DFT results

PbRb2I4 (C2/m, no. 12) by r2SCAN meta-GGA -> orientationally averaged effective hole mass (harmonic average) 1.358 mₑ
GeBiSbTe4, two-dimensional (2D) nanosheet by sX-LDA (remark: doubtful) -> ionization potential 5.62 eV
Nb2ZrN (P4/nmm, no. 129) by r2SCAN meta-GGA -> mean density of states in a window of roughly ±0.2 eV centred on E_F 0.680 states/eV per atom, G_Hill 68.19 GPa, Young's modulus (Voigt–Reuss–Hill average) 183.6 GPa, elastic constant C11 287.0 GPa, elastic constant C12 150.5 GPa, elastic constant C13 145.7 GPa
GaRuH6 (R-3, no. 148) by SevenNet-l3i5 (machine-learned potential) (remark: doubtful: the cell is unstable against strain in DFT) -> bulk modulus K 10 GPa
tetragonal strontium tin oxide by r2SCAN0 -> E_onset (α = 10 μm⁻¹) 5.649 eV, reflectance at 589 nm 8.645 %, 589 nm refractive index 1.833, extinction coefficient at 589 nm 0.000, 193 nm refractive index 2.060, extinction coefficient at 193 nm 0.246
SnZrSr2O6 (Fm-3m, no. 225) by r2SCAN+rVV10 -> CBM effective mass 0.38 mₑ
monoclinic tetrabromomethane (C2/c, no. 15), pressure: 2 GPa by r2SCAN+D3(BJ) -> lowest ω_opt(Γ) (< 0 if imaginary) 18.79 cm⁻¹
MnMgSi (P4/nmm, no. 129) by r2SCAN meta-GGA (remark: doubtful) -> lowest ω_opt(Γ) (< 0 if imaginary) 183.0 cm⁻¹
InGeTe3 (P-31m) by GW (G0W0@PBEsol) -> computed direct gap E_g,dir 1.053 eV
Ga2Mn2Y2B (C2/m, no. 12), (100) plane strained biaxially by -1% by r2SCAN meta-GGA -> mean density of states in a window of roughly ±0.2 eV centred on E_F 0.561 states/eV per atom, strain energy per atom 2.232 meV per atom, avg. in-plane stress (+ = tension) -2.197 GPa
C4H6N2O4 (P-1, no. 2), pressure: 3 GPa by TASK (remark: doubtful) -> orientationally averaged effective hole mass (harmonic average) 2.987 mₑ
Mg3Y4Ag (P4/mmm), -1.5% biaxial strain in the (110) plane, other dimensions held by MS-B86bl -> mean density of states in a window of roughly ±0.2 eV centred on E_F 0.982 states/eV per atom
CrMo5 (C2/m, no. 12), -0.5% [010] uniaxial strain by DFT (PBEsol) -> mean density of states in a window of roughly ±0.2 eV centred on E_F 0.651 states/eV per atom, strain energy per atom 0.514 meV per atom, uniaxial tensile stress (negative in compression) -2.060 GPa
PVO4 (Cmcm, no. 63) by DFT (PBEsol) -> formation energy -1.83 eV per atom
PtRhMo4 (F-43m, no. 216) by PET-OMat-S (machine-learned potential) -> bulk modulus K 220 GPa
CuAg7 (P4/mmm, no. 123), (110) plane strained biaxially by +1% by MACE-MPA-0 (machine-learned potential) -> volume 17.4 Å^3/atom
SnHgCuAuTe4 (I-4, no. 82) by SevenNet-0 (machine-learned potential) -> formation energy -0.19 eV per atom
Co2Ru2NbTi (Imm2, no. 44), (010) plane strained biaxially by +0.75% by DFT (PBEsol) -> volume 13.6 Å^3/atom
C4H11NO2S (Pmn21, no. 31) by DSH -> computed energy band gap 10.23 eV
In5P2As3 (I-4m2, no. 119) by HSE06 hybrid DFT -> computed direct gap E_g,dir 0.739 eV; vs observed: In5P2As3 (alloy, F-43m): band gap 0.79 eV (film, 77 K, photoluminescence)
Mg2HfZrRh2Ga2 (P-4m2), P-4m2 order with 100% unlike pairs by HSE06 hybrid DFT -> computed energy band gap 0.00 eV
Mo5Ru3Ni2 (Cm) by r2SCAN meta-GGA -> length of lattice vector a 9.992 angstrom, unit cell dimension b 2.703 angstrom, lattice constant c 10.38 angstrom, mass per unit volume 10.69 g cm⁻³, average nearest-neighbor distance ⟨d_NN⟩ 2.589 angstrom, β angle of the conventional unit cell 93.50 °
IrTi2 (Fd-3m, no. 227), (111) plane strained biaxially by +1.2% by PET-OMAD-S (machine-learned potential) -> volume 16.2 Å^3/atom
WPt6Ga (P4/mmm) by MS2 -> computed energy band gap 0.00 eV
Co2Nb (P63/mmc, no. 194), -0.5% [0001] uniaxial strain by AM05 -> mean density of states in a window of roughly ±0.4 eV centred on E_F 1.460 states/eV per atom, spin polarisation in the vicinity of the Fermi level -6.18 %, largest local magnetic moment (spin contribution) 0.610 Bohr magnetons
Sn3Al2Pd3 (R-3m, no. 166) by rev-vdW-DF2 (remark: doubtful: it includes the strain energy of another functional's geometry) -> formation energy -0.10 eV per atom
RhCo3 (P-6m2) by rVV10 -> volume 12.2 Å^3/atom
Re2Ba6N6O (R-3, no. 148), (0001) plane strained biaxially by -0.8% by DFT (PBEsol) -> spin polarisation in the vicinity of the Fermi level 0.06 %, largest local magnetic moment (spin contribution) 0.029 Bohr magnetons, strain energy per atom 1.286 meV per atom, avg. in-plane stress (+ = tension) -1.237 GPa
Ga5N2As2Sb (R3m, no. 160) by r2SCAN meta-GGA -> mass per unit volume 5.638 g cm⁻³, average nearest-neighbor distance ⟨d_NN⟩ 2.183 angstrom, length of lattice vector a 3.756 angstrom, lattice constant c 46.88 angstrom, average first-shell bond length around the Ga site 2.275 angstrom
MoNb2Te6 (C2/m, no. 12), (100) plane strained biaxially by -1% by rev-vdW-DF2 -> strain energy per atom 1.710 meV per atom, avg. in-plane stress (+ = tension) -0.920 GPa
In2Ca3O6 (I4/mmm, no. 139), pressure: 12 GPa by r2SCAN meta-GGA -> volume 13.4 Å^3/atom
Ti2FeCo2 (Immm), +2% uniaxial strain along [001] by DFT (PBEsol) -> mean density of states in a window of roughly ±0.2 eV centred on E_F 1.273 states/eV per atom, spin polarisation in the vicinity of the Fermi level -16.22 %, largest local magnetic moment (spin contribution) 1.558 Bohr magnetons, strain energy per atom 2.165 meV per atom, uniaxial tensile stress (negative in compression) 2.752 GPa